Q: What does DFT-HSE06 give for a beta-copper(I) chloride(11-20) slab (thickness t = 3.7 Å)?
A: The ionization potential (IP) is 5.96 eV.

Q: What does HSEsol give for a P-for-S substitution in a sheet of Pt3SSe5 (1/4 substitution) (remark: doubtful)?
A: The ionization potential (IP) is 6.09 eV.

Task: estimate the PBE0@PBE result for the (100) surface of α-cristobalite SiO2 (space group P41212) (10.2 Å film).
Answer: ionization potential (IP) 8.87 eV
As measured, SiO2 (amorphous) has an ionisation energy of 9.4 eV.

Q: What does WC give for a Ba2ScTaS6(11-20) slab (space group R-3) (thickness t = 10.6 Å)?
A: The ionization potential (IP) is 5.74 eV.

Q: What does DFT-r2SCAN give for the (001) surface of C (space group Ia-3) (6.7 Å film, hydrogen-capped)?
A: The ionization potential (IP) is 3.68 eV.

Task: estimate the PBE+D3 result for a ZnHgSTe(11-20) slab (space group P3m1) (thickness t = 6.5 Å).
Answer: ionization potential (IP) 5.60 eV

Q: What does DFT-HSE06 give for the (11-20) surface of Al4P2AsSb (space group R3m) (8.1 Å film)?
A: The ionization potential (IP) is 5.57 eV.

Task: estimate the PBEsol+D3 result for an In2SeS(100) slab (space group Pmn21) (thickness t = 8.1 Å).
Answer: ionization potential (IP) 5.29 eV

Q: What does PBEsol+D3(BJ) give for a 2D form of antimony selenide (space group Pnma) (3 ML)?
A: The ionization potential (IP) is 5.08 eV.
In the lab, Sb2Se3 (orthorhombic, Pbnm setting, Pnma) shows an ionisation energy of 5.13 eV ((100) face, XPS valence band edge and secondary electron cut-off).

Q: What does r2SCAN+rVV10 give for a (110) slab of pretulite (scandium phosphate) (thickness t = 9.3 Å)?
A: The ionization potential (IP) is 8.24 eV.

Q: What does DFT (LDA) give for an aluminum antimonide(110) slab (thickness t = 8.7 Å)?
A: The ionization potential (IP) is 5.07 eV.
In the lab, it shows an ionisation energy of 5.22 eV (single crystal, (110) face, 2e+17 carriers per cm³, 300 K, p-type, photoemission threshold).

Task: estimate the rev-vdW-DF2 result for the (010) surface of GeSc2SeTe3 (space group Imm2) (8.8 Å film).
Answer: ionization potential (IP) 4.82 eV